Simulation summary

FeNi (space group Pm-3m, cubic), at 2.5 GPa; GGA-PBE; DOS within ~0.2 eV of EF 1.556 states/eV per atom; spin polarization ratio near the Fermi energy -80.84 %; maximum local spin moment 2.770 Bohr magnetons; vs measured: FeNi (alloy, Fm-3m) at ambient pressure: ordered moment = 2.6 μB (for Fe, neutron diffuse scattering)
Mn2ScInO6 (space group P-3m1, trigonal), no spin; LDA; DOS within ~0.2 eV of EF 0.660 states/eV per atom
AlFe3Si (space group Pm-3m, cubic); GGA-PBEsol (remark: doubtful); DOS within ~0.2 eV of EF 0.617 states/eV per atom; spin polarization ratio near the Fermi energy -4.53 %
InBSF4 (space group F-43m); r²SCAN (remark: doubtful); DOS within ~0.2 eV of EF 0.051 states/eV per atom
GaB3As2Sb2 (space group P3m1, trigonal), +1.6% uniaxial strain along [0001], other dimensions held; GGA-PBE; DOS within ~0.2 eV of EF 0.046 states/eV per atom
AlGa3PSb3 (space group P3m1, trigonal); r²SCAN; DOS within ~0.2 eV of EF 0.041 states/eV per atom
TiS2 (space group P-3m1, trigonal), +1% biaxial strain in the (0001) plane; GFN1-xTB (tight binding) (remark: doubtful: it relaxed to a cell whose proportions differ from the given one's by over 8%); DOS within ~0.2 eV of EF 0.391 states/eV per atom; Fermi velocity averaged over the Fermi surface 0.989 10⁵ m/s; total energy per atom referenced to zero strain 1.639 meV/atom; mean in-plane normal stress in the tension-positive convention 1.222 GPa
NbO2, 2D form; GGA-PBE; DOS within ~0.2 eV of EF 0.761 states/eV per atom
Ru2CaBaO6 (space group I-42m, tetragonal), on the lattice of SrCaRu2O6; GGA-PBEsol; DOS within ~0.2 eV of EF 0.602 states/eV per atom; spin polarization ratio near the Fermi energy -5.30 %; maximum local spin moment 1.016 Bohr magnetons
SiGe (space group P63/mmc, hexagonal); GFN1-xTB (tight binding); DOS within ~0.2 eV of EF 0.495 states/eV per atom; Fermi velocity averaged over the Fermi surface 6.305 10⁵ m/s; E − E(R-3m) 371.7 meV/atom
Ti2W3 (space group Fmmm), -1.5% biaxial strain in the (010) plane; GGA-PBE; DOS within ~0.2 eV of EF 1.126 states/eV per atom; total energy per atom referenced to zero strain 8.344 meV/atom; mean in-plane normal stress in the tension-positive convention -5.329 GPa
Pt2GeSi (space group Pmn21, orthorhombic); GGA-PBEsol; DOS within ~0.2 eV of EF 0.251 states/eV per atom
AlZn3Pt3Ge (space group Amm2, orthorhombic); GGA-PBE; DOS within ~0.2 eV of EF 0.363 states/eV per atom
Si5C3 (space group Pm, monoclinic); r²SCAN; DOS within ~0.2 eV of EF 0.121 states/eV per atom
In3Pd2 (space group P-3m1, trigonal); GGA-PBEsol; DOS within ~0.2 eV of EF 0.286 states/eV per atom; isotropically averaged Drude plasma energy 5.667 eV; Drude ħω_p (ab-plane component) 6.062 eV; unscreened plasma frequency along c 4.778 eV; orientation-averaged ρλ product 14.57 10⁻¹⁶ Ω m²; resistivity–mean free path product in the basal plane 13.04 10⁻¹⁶ Ω m²
Sn2C3Si3 (space group Pm); GGA-PBE; DOS within ~0.2 eV of EF 0.250 states/eV per atom
ZrSi2 (space group Cmcm, orthorhombic), +3.6% biaxial strain in the (001) plane; GGA-PBE; DOS within ~0.2 eV of EF 0.293 states/eV per atom; total energy per atom referenced to zero strain 31.29 meV/atom; mean in-plane normal stress in the tension-positive convention 7.665 GPa
CoI2 (space group R-3m, rhombohedral); rev-vdW-DF2; DOS within ~0.2 eV of EF 0.749 states/eV per atom; Fermi velocity averaged over the Fermi surface 2.790 10⁵ m/s; spin polarization ratio near the Fermi energy 96.36 %; maximum local spin moment 0.915 Bohr magnetons
AlBNAs (space group Pmm2, orthorhombic), on the lattice of GaBNAs; GGA-PBE; DOS within ~0.2 eV of EF 0.303 states/eV per atom; Fermi velocity averaged over the Fermi surface 5.848 10⁵ m/s
NbSnS2Se2 (space group Cm), +5.4% shear strain between [010] and [100]; LDA; DOS within ~0.2 eV of EF 0.339 states/eV per atom; total energy per atom referenced to zero strain 5.152 meV/atom; tangential stress 1.575 GPa
ZrTa (space group P-3m1); r²SCAN; DOS within ~0.2 eV of EF 1.434 states/eV per atom; Fermi velocity averaged over the Fermi surface 3.009 10⁵ m/s
Zn2AuNi2Ti (space group P4mm, tetragonal), -2.4% biaxial strain in the (100) plane; GGA-PBE; DOS within ~0.2 eV of EF 0.708 states/eV per atom; mean in-plane normal stress in the tension-positive convention -1.000 GPa
WC-type WN; GGA-PBEsol (remark: doubtful: the k-mesh, or the interpolation on it, may be too coarse); DOS within ~0.2 eV of EF 0.496 states/eV per atom
PdPt2Fe (space group P4/mmm, tetragonal), on the lattice of FePt2Co; GGA-PBEsol; DOS within ~0.2 eV of EF 1.157 states/eV per atom; Fermi velocity averaged over the Fermi surface 3.134 10⁵ m/s; spin polarization ratio near the Fermi energy -38.73 %; maximum local spin moment 3.056 Bohr magnetons
simple cubic Bi; LDA; DOS within ~0.2 eV of EF 0.569 states/eV per atom; Fermi velocity averaged over the Fermi surface 16.27 10⁵ m/s
CsCl-type AuMg, at 15 GPa; GGA-PBEsol; DOS within ~0.2 eV of EF 0.259 states/eV per atom; Fermi velocity averaged over the Fermi surface 13.70 10⁵ m/s; m.p. 2234 K; vs measured: AuMg (Pm-3m) at ambient pressure: melting point = 1160 °C, or 1433 K (thermal analysis)
Mo3W5 (space group P2, monoclinic), +3.38% shear strain between [001] and [010]; GGA-PBE; DOS within ~0.2 eV of EF 0.512 states/eV per atom; total energy per atom referenced to zero strain 7.708 meV/atom; tangential stress 4.469 GPa
GaAgSeTe (space group Cm, monoclinic), -1.6% uniaxial strain along [001]; LDA; DOS within ~0.2 eV of EF 0.412 states/eV per atom; Fermi velocity averaged over the Fermi surface 6.868 10⁵ m/s; total energy per atom referenced to zero strain 0.835 meV/atom; applied uniaxial stress (σ > 0 for tension) -0.665 GPa
Pt3IrSi4 (space group Pm, monoclinic); GGA-PBEsol; DOS within ~0.2 eV of EF 0.228 states/eV per atom
NiPtCoMn (space group Pmmm, orthorhombic), +4.5% biaxial strain in the (001) plane, other dimensions held; GGA-PBE; DOS within ~0.2 eV of EF 1.073 states/eV per atom; Fermi velocity averaged over the Fermi surface 2.997 10⁵ m/s; spin polarization ratio near the Fermi energy -42.50 %; maximum local spin moment 3.427 Bohr magnetons; total energy per atom referenced to zero strain 45.59 meV/atom; mean in-plane normal stress in the tension-positive convention 12.64 GPa
Al5Zn2Cu3 (space group Cm, monoclinic), -1.2% uniaxial strain along [001]; GGA-PBEsol; DOS within ~0.2 eV of EF 0.250 states/eV per atom; total energy per atom referenced to zero strain 0.440 meV/atom; applied uniaxial stress (σ > 0 for tension) -0.801 GPa
NbLi2Se2 (space group P-4m2, tetragonal), +0.8% biaxial strain in the (001) plane; r²SCAN; DOS within ~0.2 eV of EF 0.702 states/eV per atom; total energy per atom referenced to zero strain 0.294 meV/atom; mean in-plane normal stress in the tension-positive convention 0.446 GPa